| Formula | Symmetry | Case | Functional | Remark | Result | measured |
|---|---|---|---|---|---|---|
| S2Zr | - | two-dimensional (2D) nanosheet, lattice parameters set to SnS2 values | r2SCAN | - | electron affinity 5.3 eV | - |
| tetragonal OPPbY | P4/mmm, tetragonal | - | r2SCAN | doubtful: it includes the strain energy of another functional's geometry | formation energy -1.3 eV/atom | - |
| hexagonal IrMn6Pt | P-6m2, hexagonal | - | PET-OMat-S (machine-learned potential) | - | lowest optical phonon at the zone centre (negative if imaginary) 89.00 cm⁻¹ | - |
| tetragonal GaSb | P4/mmm, tetragonal | P = 1.5 GPa | PET-OMAD-S (machine-learned potential) | without LO-TO splitting | highest zone-center phonon 125 cm-1 | GaSb (zinc blende, F-43m) at ambient pressure: highest zone-centre phonon 225.6 cm⁻¹ (Raman scattering) |
| Br2CoCrS2 | - | two-dimensional (2D) nanosheet, strained +0.8% along both in-plane axes | PBEsol | - | density of states within about 0.2 eV of the Fermi level 0.232 states/eV per atom; spin polarisation near the Fermi level 28.46 %; largest spin moment on one atom 2.760 μB; energy relative to the unstrained cell 1.114 meV/atom; mean in-plane stress, positive in tension 0.913 N/m | - |
| monoclinic AlGaIn2O6 | Cm, monoclinic | under biaxial strain of +3% in the (001) plane | MACE-MPA-0 (machine-learned potential) | - | energy relative to the unstrained cell 13.40 meV/atom; mean in-plane stress, positive in tension 5.821 GPa | - |
| orthorhombic As2GaIn | Pmn2_1, orthorhombic | lattice parameters set to InGaP2 values | PBEsol | - | hole mass (harmonic mean over directions) 0.090 m_e | - |
| orthorhombic MnO6RbV | Imma, orthorhombic | - | PET-OMat-S (machine-learned potential) | - | volume 14 Å³/atom | - |
| CuBiF4 | R-3m | - | r2SCAN | - | lattice constant a 4.052 Å; lattice constant c 17.78 Å; density 6.868 g/cm³; mean distance to the nearest neighbour 2.295 Å; shortest distance from Cu to its first shell of neighbours 2.353 Å; longest distance from Cu to its first shell of neighbours 2.450 Å | - |
| MgAg2 | Fd-3m | on the lattice of MgCu2 | PET-MAD-S 1.6 (machine-learned potential) | without LO-TO splitting | highest zone-center phonon 461 cm-1 | - |
| tetragonal CrN2Ti | P4/mmm, tetragonal | -2% axial strain in the [001] direction | PET-OMat-S (machine-learned potential) | - | volume 9 Å³/atom | - |
| cubic AlN4Sc3 | P-43m, cubic | -0.75% axial strain in the [110] direction | B3LYP | - | computed band gap 4.1 eV | - |
| monoclinic O4SiTi | P2, monoclinic | +3% biaxial (100) strain at constant perpendicular cell length | PBEsol+U | - | computed smallest direct gap 4.157 eV | - |
| tetragonal BaBr2ClCs | P4/mmm, tetragonal | - | LDA | doubtful | hole mass (harmonic mean over directions) 1.874 m_e | - |
| CsCu2F3 | Cmcm | - | revTPSS | - | electron effective mass 1.47 m_e | - |
| orthorhombic AlAuSeTe | Pmm2, orthorhombic | P = 4 GPa | PBEsol+D3(BJ) | - | volume 21 Å³/atom | - |
| monoclinic CdMg3O4 | Cm, monoclinic | - | PBEsol | - | formation energy -2.3 eV/atom | - |
| monoclinic NiP2 | C2/c | +1.6% biaxial strain in the (100) plane | PBEsol | doubtful: the k-points may have missed a band edge, or a crossing of bands | computed smallest direct gap 0.283 eV | unstrained NiP2 (monoclinic, C2/c): band gap 0.5 eV (polycrystal, thermal gap extrapolated to 0 K, resistivity vs temperature) |
| tetragonal MnSi2Sr | I4/mmm, tetragonal | P = 2 GPa | PBE | - | lattice constant a 3.793 Å; lattice constant c 22.96 Å; density 3.998 g/cm³; mean distance to the nearest neighbour 2.632 Å; shortest distance from Sr to its first shell of neighbours 3.179 Å; longest distance from Sr to its first shell of neighbours 3.793 Å | - |
| hexagonal Al3N8P3 | P-6, hexagonal | - | r2SCAN | doubtful: it includes the strain energy of another functional's geometry | formation energy -0.9 eV/atom | - |
| BiTaC2 | P3m1 | - | PBE+D3(BJ) | - | density of states within about 0.4 eV of the Fermi level 0.337 states/eV per atom | - |
| orthorhombic Br3ClCs4 | Cmmm, orthorhombic | under biaxial strain of -1% in the (001) plane | PET-MAD-S 1.6 (machine-learned potential) | - | volume 38 Å³/atom | - |
| trigonal Al5As8In3 | P3m1, trigonal | - | r2SCAN | - | formation energy -0.5 eV/atom | - |
| InVSe4 | P21/c | spins alternating (001) planes | PBE | doubtful: it includes the strain energy of another functional's geometry | energy relative to the ferromagnetic start 86.36 meV per V atom | - |
| monoclinic MoN2Ti | Cc, monoclinic | under biaxial strain of +1.5% in the (100) plane | r2SCAN | - | lattice constant a 5.672 Å; lattice constant b 10.17 Å; lattice constant c 5.595 Å; density 7.070 g/cm³; mean distance to the nearest neighbour 2.148 Å; shortest distance from N to its first shell of neighbours 2.124 Å | - |
| trigonal GeSi2 | P-3m1, trigonal | +2.4% axial strain in the [1-100] direction | PET-MAD-S 1.6 (machine-learned potential) | without LO-TO splitting | highest zone-center phonon 488 cm-1 | - |
| monoclinic Ga2NP | Cm, monoclinic | +1% axial strain in the [100] direction | PBEsol | - | longest distance from P to its first shell of neighbours 2.425 Å; mean transverse strain -0.241 % | - |
| hexagonal N5Ta2W3 | P-6m2, hexagonal | under biaxial strain of +2.4% in the (0001) plane | PBE | - | density of states within about 0.2 eV of the Fermi level 0.399 states/eV per atom; energy relative to the unstrained cell 24.26 meV/atom; mean in-plane stress, positive in tension 14.73 GPa | - |
| trigonal As2BaHgSr | P3m1, trigonal | - | PBE | - | elastic constant C44 20.09 GPa | - |
| tetragonal Ge6Pb5Sn | P-4m2, tetragonal | - | r2SCAN | - | formation energy 0.2 eV/atom | - |
| BaCaSn2O6 | Pm | - | SevenNet-l3i5 (machine-learned potential) | without LO-TO splitting | highest zone-center phonon 709 cm-1 | - |
| AlBP2 | P-6m2 | - | rev-vdW-DF2 | - | volume 21 Å³/atom | - |